Computed values

| crystal | symmetry | system | method | remark | result | measured |
|---|---|---|---|---|---|---|
| TiIrBe2 intermetallic | Fm-3m, #225 | - | DFT-LDA | - | shear modulus 75 GPa; Young's modulus 201 GPa | - |
| zinc titanium nitride ZnTiN2 | Pna21, #33 | - | r2SCAN meta-GGA | - | heat of formation -1.07 eV/atom | - |
| TlBiO2 | Pbcm | - | r2SCAN with the gap of HSE06, with independent particles | - | film k at 248 nm 1.59; real part of the film's complex refractive index at 248 nm 2.54 | - |
| scandium chromium telluride ScCrTe3 | P6322, #182 | - | HSE06 hybrid DFT | - | computed band gap E_g 0.09 eV | - |
| ZrBiYO4Cl2 | I4mm, #107 | - | r2SCAN+rVV10 | - | volume per atom 15.3 Å3/atom | - |
| palladium platinum sulfide PdPt4S5 | Cccm, #66 | - | r2SCAN meta-GGA | - | heat of formation -0.53 eV/atom | - |
| AlAgK2SbAs | C2/m, #12 | - | r2SCAN meta-GGA | - | bulk modulus 27 GPa | - |
| iron fluoride FeF2 | Pa-3, #205 | - | HSE06 hybrid DFT | - | computed smallest direct band-gap energy E_g,dir 3.76 eV | - |
| PHF4 | Fmm2, #42 | - | r2SCAN+rVV10 | - | heat of formation -2.28 eV/atom | - |
| sodium holmium fluoride NaHoF4 | C2/m, #12 | - | r2SCAN0 | - | heat of formation -4.10 eV/atom | NaHoF4 (alloy, P-6): formation enthalpy = -2308 kJ/mol (298 K, oxide melt solution calorimetry) |
| Nb2CSe2 | P-3m1, #164 | - | r2SCAN+D4 | - | theoretical density 6.75 g cm⁻³; decomposition energy ΔE_d (compound minus competing phases) 9 meV per atom; electronic DOS g(E_F) 0.20 per eV per atom | - |
| copper vanadium oxide Cu3VO4 | I-42m, #121 | (2 1 3) facet | r2SCAN+U | perhaps lowered by a distortion | E_surf 0.60 J m-2 | - |
| Mn2Cr3Li13Si10HF10 | P4mm, #99 | - | r2SCAN meta-GGA | - | theoretical density 3.55 g cm⁻³; decomposition energy ΔE_d (compound minus competing phases) 40 meV per atom; cohesive energy per atom 4.17 eV/atom | - |
| Pd6PH2 | P2221, #17 | - | r2SCAN with the coupling to phonons | - | Sommerfeld coefficient γ (r2SCAN, SOC-corrected where applicable) 9.44 mJ/(mol K²) | - |
| terbium scandium selenide TbScSe2 | R-3m, #166 | (10-14) facet | r2SCAN meta-GGA | - | work function Φ 2.79 eV | - |
| ScSiSe3 | R-3 | temperature: 600, bands: hse06, carriers: electrons, doping: 19 | perturbation theory (r2SCAN) | - | electronic contribution to the dielectric constant as entered in AMSET 7.2 | - |